{"compound": "(0 0 1)-oriented Cu2CdSiTe3Se surface", "space_group": "Cm, monoclinic", "method": "r2SCAN+rVV10", "remark": "may be polar", "surface energy per unit area [J/m^2]": 0.75}
{"compound": "CaYF5", "space_group": "C2/c", "system": "(100) surface", "method": "r²SCAN", "VBM depth below vacuum [eV]": 8.80}
{"compound": "(01-18)-oriented YZrCo7 surface", "space_group": "R-3m, rhombohedral", "method": "r²SCAN", "surface energy per unit area [J/m^2]": 2.20}
{"compound": "ordered CdTe0.8S0.2", "space_group": "R3m, rhombohedral", "method": "DD-r2SCANH with spin-orbit coupling", "calculated VBM–CBM gap [eV]": 1.12}
{"compound": "HfWRe", "space_group": "Imma, orthorhombic", "method": "r²SCAN", "shear modulus [GPa]": 90, "tensile modulus [GPa]": 241}
{"compound": "LaPd2GeSb", "space_group": "P4/nmm, tetragonal", "method": "r2SCAN+rVV10", "net magnetic moment μ [μ_B/atom]": 0.00}
{"compound": "GaNbO4 (gallium niobate)", "space_group": "C2/m, monoclinic", "method": "HSE06", "calculated VBM–CBM gap [eV]": 5.12}
{"compound": "Cu2GeSe2S", "space_group": "Cmc21", "method": "the study of doping limits (r2SCAN, against HSE06's band edges)", "n-type doping limit (E_CBM − EF) [eV]": 0.20, "E_pin(p-type) − E_VBM [eV]": -0.29}
{"compound": "BaSrNiWO6", "space_group": "F-43m, cubic", "system": "V_O⁰ defect, O-rich", "method": "r2SCAN+U", "E_f [eV]": 5.62}
{"compound": "(1 1 1)-oriented Nd3Au3Bi4 surface", "space_group": "I-43d, cubic", "method": "r2SCAN+rVV10", "remark": "may be polar", "surface energy per unit area [J/m^2]": 1.10}
{"compound": "Cu2CdSnTe3S", "space_group": "Cm, monoclinic", "method": "HSE06 with spin-orbit coupling where it matters, at 300 K", "valence-band DOS effective mass md* from HSE06 [m0]": 0.46}
{"compound": "(1 5 0)-oriented TbCuSi2 surface", "space_group": "Cmcm, orthorhombic", "method": "PET-MAD, on structures that it relaxed and DFT didn't", "remark": "on (150), O next to Tb, H to Si and Tb", "dissociation barrier of adsorbed H2O (MLIP, on MLIP-relaxed structures) [eV]": 0.59, "MLIP transition-state energy for H2O dissociation on MLIP-relaxed structures [eV]": -0.28, "H2O dissociation final-state energy EFS (adjacent fragments, ML potential energies and geometries) [eV]": -0.96}
{"compound": "ordered Sb2Se0.75S2.25", "space_group": "P-1, triclinic", "method": "HSE06", "calculated smallest direct band-gap energy Eg,dir [eV]": 1.81}
{"compound": "Ag4HgSi2S7", "space_group": "Cc", "system": "(110) surface", "method": "r²SCAN", "surface energy per unit area [J/m^2]": 0.30}
{"compound": "ZrPdGa2", "space_group": "Pnma", "method": "r²SCAN", "atomic volume [Å³ per atom]": 16.7}
{"compound": "Sc2SBr2", "space_group": "R-3m", "method": "r2SCAN+rVV10", "atomic volume [Å³ per atom]": 22.6}
{"compound": "II-Ni4Nb2O9", "method": "r²SCAN", "ΔEf [eV atom⁻¹]": -1.99}
{"compound": "Rh2O3(II)-type indium oxide", "method": "r2SCAN+rVV10", "atomic volume [Å³ per atom]": 12.2, "lab value": "In2O3 (R-3c): volume 12.61 Å³/atom (diffraction)"}
{"compound": "Cu2MgSiSe4", "space_group": "I-42m, tetragonal", "method": "r2SCAN+rVV10", "mass density [g/cm3]": 4.75, "formation energy with respect to competing phases [meV atom⁻¹]": 22, "cohesive energy of the solid [eV atom⁻¹]": 3.84, "lab value": "Cu2MgSiSe4 (orthorhombic, Pmn21): density 4.676 g/cm³ (single crystal, calculated from X-ray cell)"}
{"compound": "MgFeCrO4", "space_group": "Imma, orthorhombic", "method": "r2SCAN+U", "energy of the FM state above the lowest magnetic order (collinear or noncollinear) [meV per magnetic atom]": 38}
{"compound": "(1 0 0)-oriented YMgCu10 surface", "space_group": "Pmmm, orthorhombic", "method": "r²SCAN", "surface energy per unit area [J/m^2]": 1.49}
{"compound": "BiSc16In15O48", "space_group": "R3, rhombohedral", "method": "r2SCANh", "atomic volume [Å³ per atom]": 12.2}
{"compound": "Tl2SnSe4", "space_group": "P21/c", "method": "r²SCAN", "ΔEf [eV atom⁻¹]": -0.38}
{"compound": "(10-11)-oriented Pd3AuBi6Sb2 surface", "space_group": "R-3, rhombohedral", "method": "RPBE", "RPBE ΔE_ads(*H) [eV]": 0.44, "RPBE ΔE_ads(*O) [eV]": 0.98, "RPBE adsorption energy difference E_ads(H) − E_ads(O) [eV]": -0.54}